Simulation summary

Ag2ClBr (space group I-42d)
functional: HSE
calculated band gap: 2.4 eV

hexagonal Al3PdCo2Zr3(10-10) slab (space group P-62m), 12.0 Å slab
functional: DFT-LDA
calculated band gap: 0.0 eV

orthorhombic Sr3AsBi(100) slab (space group Pmmn), 7.2 Å slab
functional: DFT-LDA
calculated band gap: 0.0 eV

trigonal Zn2KCsAs2(11-20) slab (space group P-3m1), 8.4 Å slab
functional: HSE
calculated band gap: 1.7 eV

cubic Sn3Fe13 (space group Pm-3m)
functional: GGA-PBEsol
calculated band gap: 0.0 eV

orthorhombic PtSr2H6(110) slab (space group Cmce), 10.3 Å slab
functional: HSE
calculated band gap: 2.8 eV

orthorhombic Mg12RbCs2As9 (space group Cmmm)
functional: DFT-LDA
calculated band gap: 1.2 eV

γ-CuTi-type AgTi
functional: GGA-PBEsol
calculated band gap: 0.0 eV

rhombohedral potassium hexafluoroplatinate(V) (space group R-3)
functional: DFT-LDA
calculated band gap: 0.0 eV

monoclinic Sn3Ag2Au4 (space group C2/m)
functional: HSE
calculated band gap: 0.0 eV

monoclinic In3AlZn2Si2N8 (space group C2)
functional: HSE
calculated band gap: 2.7 eV

LaZr2Ir2 (space group I4/mmm), (100) surface, 9.0 Å film
functional: BEEF-vdW
calculated band gap: 0.0 eV

tetragonal FeHfScMg (space group P4mm)
functional: HSE12+SOC
calculated band gap: 0.0 eV

cubic titanium diselenide(001) slab (space group Fd-3m), 10.0 Å slab
functional: HSE
calculated band gap: 0.6 eV
expt.: bulk TiSe2 (1T, normal (undistorted) phase, P-3m1): band gap = 0.08 eV (single crystal, ARPES)

cubic niobium nitride (space group Pm-3m)
functional: r²SCAN
calculated band gap: 0.0 eV
expt.: NbN (Fm-3m): band gap = 0 eV (a metal, no gap)

tetragonal Sc4Mg5(110) slab (space group I4/mmm), 13.3 Å slab
functional: HSE
calculated band gap: 0.0 eV

magnesium metagermanate, film, in (110) orientation,, thickness of about 8 Å, with substitution of the outermost O by S
functional: PBEsol+D3
calculated band gap: 0.6 eV

cubic ZnPtMg (space group F-43m)
functional: r²SCAN+D3(BJ)-ATM
calculated band gap: 0.0 eV

VHf2TaC4 (space group R-3m), (11-20) surface, 7.9 Å film
functional: GGA-PBEsol
calculated band gap: 0.0 eV

tetragonal Sn2Pd4La(001) slab (space group P42/mnm), 4.2 Å slab
functional: HSE
calculated band gap: 0.0 eV

CsCl-type CdLu(110) slab (space group Pm-3m), 10.2 Å slab
functional: HSE
calculated band gap: 0.0 eV

Ir8Mg, film, in (110) orientation,, ~12 Å slab cut parallel to {100} of the cubic parent structure, with Ru occupying the outermost Ir sites
functional: HSE
calculated band gap: 0.0 eV

monoclinic Co2Fe(001) slab (space group C2/m), 15.8 Å slab
functional: HISS
calculated band gap: 0.0 eV

Mn3Ir2Se8 (space group C2/m)
functional: HISS
remark: not the ground state
calculated band gap: 0.0 eV